DFT results

TiWMo2Si8 (space group Pmmm) was studied in HSE06, where its theoretical band gap equals 0.00 eV.

When CdGa2O4 (Fd-3m) is measured, the band gap is 3.5 eV (powder, diffuse reflectance). Within r2SCAN, spinel cadmium gallium oxide is found to have a theoretical band gap of 2.35 eV.

Sn₅S₂Se₂Te (space group R3m, No. 160) ((101̄0)-plane biaxial strain: +1.2%) was studied in BLYP, where its theoretical band gap equals 0.21 eV.

Hf3TiP4 (space group P3m1) (at 7.5 GPa) was studied in HSE06, where its theoretical band gap equals 0.00 eV.

Within HSE06, InMgNO (space group Pmc2₁, No. 26) is found to have a theoretical band gap of 1.75 eV.

PtRb₂Se₂ (space group Immm, No. 71) was studied in PBEsol, where its theoretical band gap equals 0.92 eV.

AuLuF₆ (space group R3̄, No. 148) (at the lattice parameters of YAuF₆) was studied in HSE06 (remark: doubtful), where its theoretical band gap equals 0.00 eV.

Within HSE06, AlGa₂Ni₂ (space group P3̄m1, No. 164) ((0001)-plane biaxial strain: +1%) is found to have a theoretical band gap of 0.00 eV.

Within HSE06+D3(BJ), Hf₃S₃Se₂Te (space group P3m1, No. 156) is found to have a theoretical band gap of 0.00 eV.

Sn₂Cu₅Ni (space group Amm2, No. 38) was studied in optB86b-vdW, where its theoretical band gap equals 0.00 eV.

Within HSE06, HfTaIn4 (space group P4/mmm) (-2% biaxial strain in the (001) plane) is found to have a theoretical band gap of 0.00 eV.

NiCuScY (space group F4̄3m, No. 216) was studied in HSE06, where its theoretical band gap equals 0.00 eV.

Al₂Ni (space group Fm3̄m, No. 225) was studied in GW (G0W0 from PBE), where its theoretical band gap equals 0.00 eV.

In₂YCsBr₃Cl₃ (space group P1, No. 1) was studied in HISS, where its theoretical band gap equals 4.40 eV.

Within HSE12, CdPb₅S₆ (space group P3̄m1, No. 164) is found to have a theoretical band gap of 1.15 eV.

SnGa₆ZnN₈ (space group P4̄2m, No. 111) was studied in TASK, where its theoretical band gap equals 1.79 eV.

In the lab, unstrained MgSe (zincblende, F-43m) shows a band gap of 4.0 eV. Within HSE12, NiAs-type magnesium selenide ((0001)-plane biaxial strain: +1%) is found to have a theoretical band gap of 3.61 eV.

In₂SiGeO₇ (space group Imma, No. 74) was studied in HSE06, where its theoretical band gap equals 3.31 eV.

Within HSE06, YCsSe₂ (space group R3̄m, No. 166) is found to have a theoretical band gap of 2.71 eV.

Within HSE06, La₃KCs₂TeSe₅ (space group Cm, No. 8) is found to have a theoretical band gap of 2.83 eV.

Experimentally, unstrained MnB (Pnma) has a band gap of 0 eV (a metal, no gap). Within PBEsol, β-manganese monoboride (+2% equibiaxial strain in (100), other strain components zero) is found to have a theoretical band gap of 0.00 eV.

Mg2AgGaTe4 (space group I-42m) (+4.5% uniaxial strain along [001]) was studied in r2SCAN+SOC, where its theoretical band gap equals 1.44 eV.

As measured, Cd0.2Zn0.8S (alloy, F-43m) has a band gap of 3.25 eV (film, 190 nm, optical absorption). ordered Cd₀.₂Zn₀.₈S (space group R3m, No. 160) was studied in HSE06, where its theoretical band gap equals 2.76 eV.

BeMg₆Se₃Te₄ (space group R3m, No. 160) was studied in HSE06, where its theoretical band gap equals 2.68 eV.

Within PBEsol, Fe₂BaPAs (space group Fmm2, No. 42) is found to have a theoretical band gap of 0.00 eV.

Experiment gives SbF3 (Ama2) at ambient pressure an optical gap of 4.3 eV (UV-vis-NIR absorption edge). Swarts reagent (space group Ama2, No. 40) (pressure: 1 GPa) was studied in evGW0@r2SCAN (remark: doubtful: the step to a band edge, which was taken from another method's bands, may not hold here), where its theoretical band gap equals 7.28 eV.

NbMo3 (space group Fm-3m) was studied in r2SCAN+rVV10, where its theoretical band gap equals 0.00 eV.

Within GW (G0W0 from PBEsol), Zn₅HgMg₂Te₈ (space group P3m1, No. 156) is found to have a theoretical band gap of 1.37 eV.

Al₂GaB₂N₅ (space group R3m, No. 160) ((0001)-plane biaxial strain: -1.5%) was studied in v2-sregTM, where its theoretical band gap equals 2.44 eV.

Within HISS+SOC, LaAuSi (space group P63mc) (remark: doubtful) is found to have a theoretical band gap of 0.00 eV.

AlVHf (space group P4/nmm, No. 129) (at the lattice parameters of HfVGa) was studied in PBEsol, where its theoretical band gap equals 0.00 eV.

Within HSE06, CaNi2Cd (space group R-3m) is found to have a theoretical band gap of 0.00 eV.